Simulation summary

Ga2InTm5 (#140) was studied in r2SCAN, where its formation energy of the most stable exchange antisite pair equals 0.52 eV.

La2Pd5Ga3 (P-4m2) was studied in r2SCAN, where its computed E_gap equals 0.00 eV.

Within an optimally tuned hybrid (PBE-based), HfGeO4 (I41/amd) is found to have a tuned short-range Fock exchange fraction α of 28.2 % and a Wannier function spread (tuning orbital) of 1.03 Å².

Within r2SCAN, the RhAl15Y16O48 (112) surface (#2) is found to have a surface formation energy of 1.68 J m-2.

Within r2SCAN, the (011) surface of Rh3Si4 (Pnma) is found to have a WF of 4.75 eV.

Within r2SCAN, Na15Pb4 (I-43d) is found to have a compression modulus of 15 GPa.

half-Heusler BiNiMg (#216) was studied in r2SCAN (remark: another defect is cheaper), where its formation energy of the most stable exchange antisite pair equals 1.85 eV.

Within r2SCAN, GaTi3C2 (#194) is found to have a mean atomic volume of 12.5 Å³/atom.

HfCaN2 (#166) was studied in mBJ, where its computed E_g^dir − E_g (mBJ) equals 0.71 eV.

W incorporated on the Sb sublattice in BiSb3Te6 (#160) was studied in the study of a defect in HSE06 (in r²SCAN+rVV10's lattice), where its depth of the defect donor level from the conduction band edge (HSE06 hybrid functional) equals 0.47 eV.

dilithium cuprate (#12) was studied in r2SCAN, where its mean atomic volume equals 9.1 Å³/atom. In the lab, Li2CuO2 (Immm) shows a volume of 9.62 Å³/atom (diffraction).

Within the study of a defect in HSE06 (with r²SCAN's lattice and size correction), antisite Ca on the Ga sublattice in CaFe2O4-type monocalcium gallate is found to have a depth of the defect donor level from the conduction band edge (HSE06 hybrid functional) of 4.21 eV, an E_A − E_VBM of the defect (HSE06) of 0.88 eV and a distance of the deepest charge transition level from the closer band edge, calculated with HSE06 of 0.88 eV.